First-principles data

Calculations on SnGeSi₂O₈ (P1̄, #2) with HSE06@PBE yield a calculated band gap of 4.40 eV.
With PBE, we obtain for CSi4 (C2/m) (remark: doubtful) a density of states within about 0.2 eV of the Fermi level of 0.288 states/eV per atom.
With PET-OMat-S (machine-learned potential), we obtain for Ti₂NbN₃ (Immm, #71) a lowest optical phonon at the zone centre (negative if imaginary) of 91.76 cm⁻¹.
With PBEsol, we obtain for W₆Mo (C2/m, #12) (remark: without LO-TO splitting) a top optical phonon of 241 cm⁻¹.
With r²SCAN+SOC, we obtain for the Ge₂SiC (100) surface (Pmn2₁, #31) (film 4.6 angstroms in thickness) (remark: doubtful: it includes the strain energy of another functional's geometry) a surface energy of 1.40 J/m².
With revPBE, we obtain for iodine on the tellurium site (3-fold site) in Sb₄Se₃Te₃ (P1̄, #2) (site fraction 1/9) (remark: doubtful: it includes the strain energy of another functional's geometry) a substitution energy of 0.14 eV.
With PBE, we obtain for Pd₂GeSi (Pmn2₁, #31) a lattice constant a of 3.457 Å, a lattice constant b of 5.819 Å, a lattice constant c of 6.287 Å, a density of 8.232 g/cm³, a mean distance to the nearest neighbour of 2.497 Å and a mean distance from Pd to its 6 nearest neighbours of 2.568 Å.
Calculations on the HfTiAg (100) surface (I4mm, #107) (film 6.1 angstroms in thickness) with PBEsol yield a mean distance to the nearest neighbour of 2.779 Å, a distance between the film's outermost nuclei of 4.518 Å and a shortest distance between two atoms of 2.645 Å.
With PBEsol, we obtain for Li4SeS (P4/mmm) a static permittivity of 7.7.
Calculations on TiGeO₄ (I4₁md, #109) with PBE yield a volume of 10.3 Å³ per atom.
With PBE+D3(BJ), we obtain for InSe (R3m) a hole mass (harmonic mean over directions) of 0.110 m_e. In experiments on it, the hole mass is 0.73 m_e (3-layer polytype, in the basal plane, photoluminescence of acceptor levels).
Calculations on TiZrCN (R3m) with PBEsol yield a density of states within about 0.4 eV of the Fermi level of 0.294 states/eV per atom.
Calculations on the neutral aluminum vacancy in Sc₂GaAlO₆ (R3, #146) (40-atom simulation cell) with r2SCAN yield a net spin moment of the cell of 3 μB and a largest spin moment on one atom of 0.535 μB.
With LDA, we obtain for the GaAlN₂ (100) surface (Pmn2₁, #31) (film 9.5 angstroms in thickness) a calculated smallest direct gap of 2.288 eV.
Calculations on a film, in (001) orientation, of iridium oxide (IrO₂) (thickness ~10 Å, Sn replacing the outermost Ir atoms) with PBEsol (remark: doubtful) yield a height between the outermost atoms of 8.105 Å.
With r2SCAN, we obtain for Ge₅Si₂C (P3m1, #156) (remark: doubtful) a density of states within about 0.2 eV of the Fermi level of 0.084 states/eV per atom.